Simulation summary

Q: What does r²SCAN give for ordered Hg0.5Zn0.5S0.25Te0.75 (space group Pm) (P = 4 GPa)?
A: The longest distance from S to its first shell of neighbours is 2.510 Å and the change in volume is -7.221 %.

Task: estimate the SCAN+rVV10 result for BeAg2Br4 (space group I-42m).
Answer: formation energy -0.84 eV/atom

Task: estimate the GGA-PBEsol result for ordered CuAlSe0.5S1.5 (space group C2) (uniaxial [010] strain of -1%).
Answer: lowest optical phonon at the zone centre (negative if imaginary) 72.07 cm⁻¹

Q: What does GGA-PBEsol give for RbPN2 (space group I4/mcm)?
A: The mean electron effective mass is 0.40 m_e.

Q: What does GGA-PBEsol give for RuCuBi2O6 (space group R3) (P = 6 GPa) (remark: not the ground state)?
A: The net magnetic moment is 0.22 μB/atom.

Task: estimate the optB86b-vdW result for Ca2Au2PSb (space group P3m1) (at 4 GPa).
Answer: calculated band gap 0.00 eV

Task: estimate the r²SCAN result for In2GeBi2 (space group C2/m).
Answer: lowest optical phonon at the zone centre (negative if imaginary) 14.54 cm⁻¹

Task: estimate the PET-OMat-S (machine-learned potential) result for VZr3Ti2N6 (space group P-3m1).
Answer: elastic constant C44 160.2 GPa, Poisson's ratio (Hill average) 0.269, longitudinal speed of sound in a polycrystal 8.042 km/s, transverse speed of sound in a polycrystal 4.519 km/s and elastic Debye temperature 677.7 K

Q: What does r²SCAN give for K2Pd2PtTe4 (space group C2/m)?
A: The formation energy is -0.70 eV/atom.

When unstrained AgAlSe2 (chalcopyrite, I-42d) is measured, the refractive index is 2.47.
Q: What does r²SCAN give for chalcopyrite AgAlSe2 (uniaxial [001] strain of -1%)?
A: The lowest optical phonon at the zone centre (negative if imaginary) is 27.07 cm⁻¹, the mean electronic relative permittivity is 6.100 and the long-wavelength refractive index (mean over directions) is 2.470.

Task: estimate the PET-OMAD-S (machine-learned potential) result for Ba2AuO2F (space group R-3m).
Answer: bulk modulus 45 GPa

Experiment gives Ir0.5Pt0.5 (fcc solid solution, Fm-3m) a bulk modulus of 321 GPa (300 K, synchrotron XRD in diamond anvil cell).
Q: What does r²SCAN give for IrPt (space group P4/nmm)?
A: The bulk modulus is 314 GPa.

Task: estimate the TM result for Ni3In2Ge (space group P6/mmm) (-0.8% biaxial strain in the (11-20) plane).
Answer: density of states within about 0.2 eV of the Fermi level 0.552 states/eV per atom

Q: What does GGA-PBEsol give for BaSrBi2S5 (space group Cm) (+3.6% shear strain between [100] and [010]) (remark: without LO-TO splitting)?
A: The highest zone-center phonon frequency is 271 cm-1.

Q: What does r²SCAN give for ordered CaZnSi0.75Ge0.25 (space group Imm2)?
A: The density is 3.780 g/cm³, the mean distance to the nearest neighbour is 2.676 Å, the lattice constant a is 4.207 Å, the lattice constant b is 16.57 Å, the lattice constant c is 7.292 Å and the mean distance from Si to its 3 nearest neighbours is 2.423 Å.

When ZnS (β, F-43m) at ambient pressure is measured, the static permittivity is 8.3.
Q: What does GGA-PBEsol give for ZnS (space group P63mc) (at 2.5 GPa)?
A: The static dielectric constant is 8.7.

When SrPtAs (P63/mmc) is measured, the band gap is 0 eV (a metal, no gap).
Task: estimate the HSE result for SrPtAs (space group P6_3/mmc).
Answer: calculated band gap 0.00 eV

Task: estimate the HSE result for MgCd2Te3 (space group P3m1).
Answer: formation energy -0.73 eV/atom

Q: What does GGA-PBEsol give for ordered MgSe0.5Te0.5 (space group R-3m)?
A: The static dielectric constant is 20.5.

In the lab, BP (F-43m) shows a Debye temperature of 985 K.
Q: What does r²SCAN give for zinc-blende BP (space group F-43m)?
A: The longitudinal speed of sound in a polycrystal is 11.64 km/s, the transverse speed of sound in a polycrystal is 7.670 km/s and the elastic Debye temperature is 1103 K.

Q: What does SOGGA give for FeIr2Rh2 (space group Cm) (remark: not the ground state)?
A: The density of states within about 0.4 eV of the Fermi level is 1.107 states/eV per atom, the spin polarisation near the Fermi level is 2.73 %, the largest spin moment on one atom is 2.486 μB and the energy of mixing from FeIr4 and FeRh4 in the I4/m structure is -15.46 meV/atom.

Q: What does PET-OMat-S (machine-learned potential) give for Hf4AuC2As (space group P-6m2)?
A: The shear modulus (Hill average) is 78.01 GPa, the Young's modulus (Hill average) is 201.8 GPa, the elastic constant C11 is 255.0 GPa, the elastic constant C12 is 98.17 GPa, the elastic constant C13 is 121.8 GPa and the elastic constant C33 is 279.0 GPa.

In experiments on TaGe0.5Si1.5 (alloy), the band gap is 0 eV (metallic, no gap).
Task: estimate the DFT-LDA result for Ta2GeSi3 (space group Amm2).
Answer: calculated band gap 0.00 eV

Q: What does DFT-LDA give for Sn6SSe4Te (space group P3m1) (remark: doubtful: it includes the strain energy of another functional's geometry)?
A: The formation energy is -0.42 eV/atom.

Q: What does PET-OMat-S (machine-learned potential) give for HgZn5S3Se3 (space group P3m1)?
A: The shear modulus (Hill average) is 26.63 GPa, the Young's modulus (Hill average) is 69.26 GPa, the elastic constant C11 is 97.91 GPa, the elastic constant C12 is 38.47 GPa, the elastic constant C13 is 34.28 GPa and the elastic constant C33 is 111.3 GPa.

Q: What does DFT-LDA give for HfRuNiSi2 (space group I-4m2)?
A: The lowest optical phonon at the zone centre (negative if imaginary) is 117.7 cm⁻¹.

Task: estimate the GGA-PBEsol result for ordered RaBa0.5Sr1.5Se3 (space group Cm) (remark: doubtful: it relaxed to a cell whose proportions differ from the given one's by over 8%).
Answer: volume 33.4 Å³/atom

Task: estimate the r²SCAN result for La3SnO (space group Pm-3m).
Answer: formation energy -1.68 eV/atom

Q: What does MACE-MPA-0 (machine-learned potential) give for FePt4 (space group I4/m)?
A: The bulk modulus is 242 GPa.

Task: estimate the rVV10 result for CaMnBr5Cl (space group P1).
Answer: net magnetic moment 0.38 μB/atom

Task: estimate the HSE result for V2Pd (space group P4/nmm).
Answer: density of states within about 0.2 eV of the Fermi level 0.638 states/eV per atom

Q: What does PBEsol+D3(BJ) give for BaCaSnBi (space group Pmmm)?
A: The density of states within about 0.2 eV of the Fermi level is 0.536 states/eV per atom and the mean Fermi velocity is 7.306 10⁵ m/s.